Al$_{2}$Ti$_{6}$O [P$\bar{3}$m1, no. 164]; MACE-MPA-0 (machine-learned potential) (remark: doubtful: the cell is unstable against strain in DFT); C$_{44}$ 81.48 GPa; Poisson's ratio (Voigt–Reuss–Hill average) 0.298; longitudinal sound speed in the polycrystalline material 7.588 km/s; transverse sound velocity v$_{t}$ of the polycrystalline aggregate 4.068 km/s; Debye temperature (elastic) 547.6 K
Sc$_{4}$SiSeS$_{2}$ [P2/m, no. 10]; PET-OMat-S (machine-learned potential); cell volume per atom 19 Å^3/atom
BaSb$_{2}$Al$_{2}$O$_{7}$ [R32, no. 155], uniaxial strain ∥ [11$\bar{2}$0]: -1.2%; r2SCAN; cell volume per atom 17 Å^3/atom
Mn2FeC6As6 [P-31m]; r2SCAN; cell volume per atom 21 Å^3/atom
MgSrO$_{2}$ [P4/nmm, no. 129]; r2SCAN; enthalpy of formation -2.9 eV/atom
MgBaO$_{2}$ [P4/nmm, no. 129]; B3PW91; computed energy gap 4.5 eV
Zn$_{2}$Ag$_{2}$LaMg [P$\bar{3}$m1, no. 164]; WC; density of states N(E) averaged over approximately E$_{F}$ ± 0.2 eV 0.688 states/eV per atom
Al$_{4}$PdCu$_{3}$Zr$_{4}$ [P2/m, no. 10]; r2SCAN; cell volume per atom 16 Å^3/atom
PdNi$_{2}$O$_{4}$ [Cmmm, no. 65]; r2SCAN; largest on-site spin moment 1.623 μB
tetragonal RuSrO$_{3}$ [I4/mcm, no. 140]; WC; magnetization M 0.3 μB per atom [expt.: RuSrO3 (orthorhombic): saturation moment per atom 0.28 μB (low temperature)]
Rh$_{2}$IrMg$_{6}$ [P$\bar{3}$m1, no. 164]; PET-OMAD-S (machine-learned potential); enthalpy of formation -0.3 eV/atom
Sc4In2C [I4/mmm]; SOGGA; density of states N(E) averaged over approximately E$_{F}$ ± 0.2 eV 0.665 states/eV per atom
CdZn$_{2}$Ti$_{3}$ [Cmmm, no. 65]; PET-OMat-S (machine-learned potential); cell volume per atom 17 Å^3/atom
GaCrIr$_{2}$O$_{8}$ [Immm, no. 71]; PBEsol; magnetization M 0.1 μB per atom
ZnSe [R3m, no. 160], under biaxial strain of +2% in the (0001) plane; PET-OMat-S (machine-learned potential); cell volume per atom 24 Å^3/atom [expt.: unstrained ZnSe (F-43m): volume 22.55 Å³/atom (diffraction)]
Zn$_{7}$S$_{4}$TeSe$_{2}$ [Cm, no. 8]; SevenNet-l3i5 (machine-learned potential); bulk modulus B$_{0}$ 62 GPa
In$_{5}$As$_{3}$S$_{2}$O [Pmm2, no. 25]; r2SCAN; electron effective mass m* 0.10 m₀
SnMgSiO$_{5}$ [Cc, no. 9]; PBEsol (remark: without LO-TO splitting); highest optical phonon frequency at Γ 955 cm^-1
ordered HfSi$_{0.5}$Ge$_{0.5}$O$_{4}$ [I$\bar{4}$m2, no. 119]; MN15 (remark: doubtful: it includes the strain energy of another functional's geometry); formation energy referenced to the I41/amd phases of HfSiO$_{4}$ and HfGeO$_{4}$ 6.796 meV/atom
cotunnite HfO$_{2}$, under biaxial strain of +1.2% in the (001) plane; GW (G0W0 from r2SCAN); computed energy gap 4.9 eV [expt.: unstrained HfO2 (P21/c): band gap 5.9 eV]
AlRbSbH [R3m, no. 160]; HSE06; computed lowest direct band-gap energy E$_{dir}$ 2.483 eV
VGdO$_{4}$ [P4/nbm, no. 125], uniaxial strain ∥ [110]: -3%; MACE-MPA-0+D3(BJ) (machine-learned potential) (remark: without LO-TO splitting); highest optical phonon frequency at Γ 789 cm^-1 [expt.: unstrained VGdO4 (I41/a): highest zone-centre phonon 830 cm⁻¹ (Raman)]
AlGaS$_{2}$Se [Cm, no. 8]; PET-OMAD-S (machine-learned potential); cell volume per atom 22 Å^3/atom
Cd2V2O7 [C2/m]; G0W0+BSE; exciton binding energy (lowest direct state) 1.349 eV; excitation energy of the lowest-lying bright excitonic state 3.233 eV; n at 589 nm including e–h interaction 2.124